{"formula": "pyrite-type PbO2", "sg": "Pa-3", "case": "+3% shear strain between [110] and [001]", "xc": "DFT (r2SCAN)", "lowest zone-centre optic mode frequency (negative when imaginary) [cm⁻¹]": 15.99}
{"formula": "trigonal CoPdCu2In", "sg": "P3m1, No. 156", "case": "in the CoPdAu2In lattice", "xc": "DFT (PBEsol)", "lowest zone-centre optic mode frequency (negative when imaginary) [cm⁻¹]": 68.22}
{"formula": "LiBiF4", "sg": "I41/amd", "xc": "DFT (PBEsol)", "lowest zone-centre optic mode frequency (negative when imaginary) [cm⁻¹]": -138.0, "mean clamped-ion dielectric constant": 2.956, "n_avg (long-wavelength limit, mean over directions)": 1.719, "birefringence n∥ − n⊥ relative to the optic axis": 0.073}
{"formula": "BaPtNiAs2", "sg": "I-4m2", "xc": "hybrid DFT (HSE06)", "lowest zone-centre optic mode frequency (negative when imaginary) [cm⁻¹]": -77.09}
{"formula": "trigonal CsAgSnCl6", "sg": "P312, No. 149", "case": "+6.75% shear, axes [11-20] and [1-100]", "xc": "DFT (PBEsol)", "lowest zone-centre optic mode frequency (negative when imaginary) [cm⁻¹]": 21.58, "mean clamped-ion dielectric constant": 2.865, "n_avg (long-wavelength limit, mean over directions)": 1.692}
{"formula": "CdGeAsSb", "sg": "Cc", "case": "-1% biaxial strain in the (100) plane", "xc": "DFT (r2SCAN)", "lowest zone-centre optic mode frequency (negative when imaginary) [cm⁻¹]": 39.27}
{"formula": "orthorhombic In3AlP2As2", "sg": "Amm2, No. 38", "case": "+1% strain applied along the [001] axis", "xc": "DFT (r2SCAN)", "lowest zone-centre optic mode frequency (negative when imaginary) [cm⁻¹]": 47.39}
{"formula": "trigonal RbCdYF6", "sg": "P312, No. 149", "case": "in the RbCdBiF6 lattice", "xc": "DFT (PBEsol)", "lowest zone-centre optic mode frequency (negative when imaginary) [cm⁻¹]": 62.88, "mean clamped-ion dielectric constant": 2.037, "n_avg (long-wavelength limit, mean over directions)": 1.427, "birefringence n∥ − n⊥ relative to the optic axis": -0.076}
{"formula": "Z-phase TaCrN", "xc": "DFT (PBEsol)", "lowest zone-centre optic mode frequency (negative when imaginary) [cm⁻¹]": 107.8}
{"formula": "BC8 Si", "experiment": "thermal conductivity 20 W/(m K) (polycrystal, 300 K, measured total)", "xc": "DFT (PBEsol)", "remark": "metallic, and in good metals electrons carry most of the heat; the lattice part leaves out scattering by electrons, so may be too high", "lowest zone-centre optic mode frequency (negative when imaginary) [cm⁻¹]": 149.3, "direction-averaged lattice contribution to the thermal conductivity at room temperature [W/m·K]": 17.08, "direction-averaged lattice contribution to the thermal conductivity at room temperature with every element isotopically pure [W/m·K]": 17.41}
{"formula": "rhombohedral PtP2O2", "sg": "R-3m, No. 166", "case": "pressurized to 3 GPa", "xc": "rVV10", "lowest zone-centre optic mode frequency (negative when imaginary) [cm⁻¹]": 30.54}
{"formula": "tetragonal BaIr2Sb2", "sg": "I4/mmm, No. 139", "xc": "DFT (PBEsol)", "lowest zone-centre optic mode frequency (negative when imaginary) [cm⁻¹]": 72.84}
{"formula": "orthorhombic Ba2WO5", "sg": "Pnma, No. 62", "case": "under uniaxial strain of +3.6% in the [100] direction, other dimensions fixed", "xc": "DFT (r2SCAN)", "lowest zone-centre optic mode frequency (negative when imaginary) [cm⁻¹]": -75.22, "mean clamped-ion dielectric constant": 4.112, "n_avg (long-wavelength limit, mean over directions)": 2.028}
{"formula": "orthorhombic SnO", "sg": "Pmn21, No. 31", "case": "+0.75% shear, axes [100] and [010]", "xc": "DFT-LDA", "lowest zone-centre optic mode frequency (negative when imaginary) [cm⁻¹]": 100.1}
{"formula": "tetragonal NbIr2Ga", "sg": "I4/mmm, No. 139", "xc": "DFT (r2SCAN)", "lowest zone-centre optic mode frequency (negative when imaginary) [cm⁻¹]": 116.5}
{"formula": "ZrRuSi2", "sg": "R-3m", "xc": "DFT (r2SCAN)", "lowest zone-centre optic mode frequency (negative when imaginary) [cm⁻¹]": 139.3}
{"formula": "Sc3In", "sg": "P63/mmc", "case": "on the lattice of Ti3In", "xc": "DFT (PBEsol)", "lowest zone-centre optic mode frequency (negative when imaginary) [cm⁻¹]": 90.53}
{"formula": "tetragonal Li2MgZnSb2", "sg": "P-4m2, No. 115", "xc": "DFT (PBEsol)", "lowest zone-centre optic mode frequency (negative when imaginary) [cm⁻¹]": 62.27}
{"formula": "trigonal Sc2GaAl3N6", "sg": "P3m1, No. 156", "xc": "PET-MAD-S 1.6 (machine-learned potential)", "lowest zone-centre optic mode frequency (negative when imaginary) [cm⁻¹]": 103.8, "direction-averaged lattice contribution to the thermal conductivity at room temperature [W/m·K]": 11.43, "κ_lat ⊥ c at room temperature [W/m·K]": 11.95, "c-axis phonon thermal conductivity κph at room temperature [W/m·K]": 10.38, "direction-averaged lattice contribution to the thermal conductivity at room temperature with every element isotopically pure [W/m·K]": 11.49}
{"formula": "trigonal Hf2ZrS3Te3", "sg": "P3m1, No. 156", "xc": "rVV10", "lowest zone-centre optic mode frequency (negative when imaginary) [cm⁻¹]": 17.51}
{"formula": "orthorhombic BeHgZnTe3", "sg": "Imm2, No. 44", "xc": "hybrid DFT (HSE06)", "lowest zone-centre optic mode frequency (negative when imaginary) [cm⁻¹]": 32.73}
{"formula": "hexagonal Cd3N", "sg": "P-6m2, No. 187", "xc": "PET-OMat-S (machine-learned potential)", "lowest zone-centre optic mode frequency (negative when imaginary) [cm⁻¹]": 42.02}
{"formula": "rhombohedral KZn2BO3Cl2", "sg": "R32, No. 155", "case": "biaxially strained by +0.75% in the (0001) plane", "xc": "PBE0", "lowest zone-centre optic mode frequency (negative when imaginary) [cm⁻¹]": 47.32}
{"formula": "Pd3Ga2B", "sg": "Pmm2", "xc": "PET-OMat-S (machine-learned potential)", "lowest zone-centre optic mode frequency (negative when imaginary) [cm⁻¹]": 53.23}